Compound & Space group & System & measured & Functional & Remark & Result \\
\hline
K$_2$CdSiTe$_4$ & I-42m, No. 121 & +2.4% shear deformation between [110] and [001] & - & HSE06 & - & computed band gap 1.83 eV \\
PbWO$_5$ & Cm, No. 8 & - & - & AM05 & - & direction-averaged hole mass m$_h$ (harmonic mean) 1.567 m_e \\
Ba$_2$Sc$_2$AsP & Imma, No. 74 & - & - & MS-B86bl & doubtful: it includes the strain energy of another functional's geometry & ΔH$_f$ -0.98 eV/atom \\
ZrIrBi & F-43m, No. 216 & - & - & PBEsol & - & bulk elastic modulus 148 GPa \\
B27-TiB & - & - & - & HSE06 & - & lowest ω$_{opt}$(Γ) (< 0 if imaginary) 266.0 cm⁻¹ \\
Y$_3$ScO$_6$ & R-3, No. 148 & -2% [11-20] uniaxial strain & - & HSE06 & - & computed band gap 6.18 eV \\
CdMgPt$_2$Al & I-4m2, No. 119 & - & - & r²SCAN+SOC & - & ΔH$_f$ -0.60 eV/atom \\
NbMoSSe$_3$ & P3m1, No. 156 & - & - & HSE06+D3(BJ) & - & computed band gap 0.00 eV \\
TiTa2C3 & Immm & - & - & WC & - & electronic DOS in a window of about ±0.2 eV centered on the Fermi energy 0.301 states/eV per atom \\
Lu$_2$AgO$_2$ & I4/mmm, No. 139 & - & - & PBEsol & - & electronic DOS in a window of about ±0.4 eV centered on the Fermi energy 0.180 states/eV per atom; maximum zone-centre phonon frequency ω$_{max}$ of the modelled cell 615.6 cm⁻¹ \\
CuAg$_2$Al$_3$O$_6$ & C2/m, No. 12 & - & - & LDA & - & computed band gap 1.76 eV \\
Y$_2$ScInN$_4$ & P4/mmm, No. 123 & -1.5% equibiaxial strain in (001) & - & optB86b-vdW & - & volume per atom 13.1 Å³ per atom \\
Hg$_5$Se$_4$Te & R3m, No. 160 & - & - & r²SCAN & - & volume per atom 30.7 Å³ per atom \\
Al$_5$P$_3$As$_2$ & R3m, No. 160 & - & - & GW (G0W0 from HSE06) & - & computed band gap 2.09 eV \\
trigonal BaSi$_2$ & - & under 4 GPa & BaSi2 (P-3m1) at ambient pressure: volume = 25.20 Å³/atom (diffraction) & PBEsol & - & volume per atom 23.0 Å³ per atom \\
V$_2$PdN & P6$_3$/mmc, No. 194 & - & - & PBEsol & - & stiffness matrix element C33 421.5 GPa; stiffness matrix element C44 86.92 GPa; VRH Poisson's ratio 0.300; longitudinal wave velocity of the polycrystalline aggregate 6.882 km/s; polycrystalline shear wave velocity 3.675 km/s; elastic Debye temperature θ$_D$ 544.2 K \\